At the r2SCAN level, CoMo (R-3m) (remark: not the ground state; doubtful) shows an E − E(P4/mmm) of 183.1 meV atom⁻¹. According to PBE, zinc-blende GaP has a calculated direct band gap of 1.895 eV. In experiments on it, the smallest direct gap is 2.9 eV. At the MACE-MPA-0 (machine-learned potential) level, ordered Cs0.5Rb0.5Cl4 (Pc) (-1.5% biaxial strain parallel to (100)) shows a strain energy of 0.429 meV atom⁻¹ and an average in-plane normal stress (+ tensile, − compressive) of -0.137 GPa. According to rev-vdW-DF2, CuGe2O6Zn3 (P4mm) (at 1.5 GPa) has a volume of 13.5 Å^3/atom. According to WC, CuO3Zr (R3) (remark: not the ground state) has a total magnetic moment per atom of 0.00 μB per atom. According to PBE, NbN (I41md) has a calculated direct band gap of 0.653 eV. According to MACE-MPA-0 (machine-learned potential), Ba3GeO4 (Pm-3m) has an enthalpy of formation of -2.03 eV per atom. At the HSE06 level, BaCa2OPb (P4/mmm) (biaxially strained by +1% in the (100) plane, cell otherwise fixed) shows a calculated bandgap of 0.00 eV. According to r2SCAN, Ge2SbTe5Y (P3m1) (+1.6% uniaxial strain parallel to [0001]) has a calculated direct band gap of 0.564 eV. According to PBEsol, B-Nb2O5 (C2/c) has a shortest O–X distance (X in the first shell) of 1.804 Å and a first-shell O bond distance (max.) of 2.198 Å. According to MACE-MPA-0+D3(BJ) (machine-learned potential), In2LiNaSe4 (I-4) has a lowest ω_opt(Γ) (< 0 if imaginary) of 46.87 cm^-1. At the PET-OMat-S (machine-learned potential) level, Cd4S3Se (P3m1) (-1% biaxial strain in the (0001) plane) shows a volume of 26.8 Å^3/atom. According to GW (G₀W₀@PBE), CaMg2Sb2 (P-3m1) (+2.4% axial strain along [1-100] at fixed cross-section) has a calculated direct band gap of 1.822 eV. At the PW91 level, SeV (P63/mmc) (remark: doubtful: it includes the strain energy of another functional's geometry) shows an energy relative to the rock-salt phase of -178.1 meV atom⁻¹. At the PBEsol level, HfO4Ta (P4/mmm) shows a calculated density of 11.33 g cm⁻³, an average distance from each atom to its closest neighbor of 2.150 Å, a lattice parameter along the a axis of 3.547 Å, a c lattice constant of 4.933 Å and a mean bond length between the Ta site and its 8 nearest neighbours of 2.146 Å. At the HSE06 level, rutile GeO2 (P42/mnm) shows a calculated bandgap of 3.11 eV. When it is measured, the band gap is 4.6 eV (rutile, single crystal, spectroscopic ellipsometry).